DFT results

HSE06 run on InAlPAs (P-4m2) finished: theoretical band gap = 1.8 eV
PBEsol run on LaAs2O4Br (P4/mmm) finished: theoretical band gap = 0.4 eV
HSE06 run on InGa2Sb3 (I-4m2), at 3 GPa finished: theoretical band gap = 0.9 eV
HSE06 run on AgGaCl3Br (P1) finished: theoretical band gap = 4.6 eV
MN12-L run on monoclinic Mg2Hf2AsP3 (Pm), at 6 GPa finished: theoretical band gap = 0.0 eV
HISS run on La2YF3At6 (Cm) finished: theoretical band gap = 3.3 eV
DD-RSH-CAM run on trigonal RbNaTeI6 (P312) finished: theoretical band gap = 3.5 eV
PBEsol run on cubic antiperovskite Mg3NSb, at 5 GPa finished: theoretical band gap = 0.9 eV; vs measured: Mg3NSb (Pm-3m): smallest direct gap = 1.3 eV (film, 295 K, optical absorption onset)
r2SCAN run on monoclinic SrC2 finished: theoretical band gap = 2.5 eV
HSE06 run on rutile-type IrO2, -2% uniaxial strain along [100] finished: theoretical band gap = 0.0 eV; vs measured: unstrained IrO2 (rutile, P42/mnm): band gap = 0 eV (metallic, no gap)
SCAN run on B19 WIr, +1.5% biaxial strain in the (100) plane finished: theoretical band gap = 0.0 eV
revPBE0 run on orthorhombic Ga2BiAsO8 (Cmmm) finished: theoretical band gap = 2.1 eV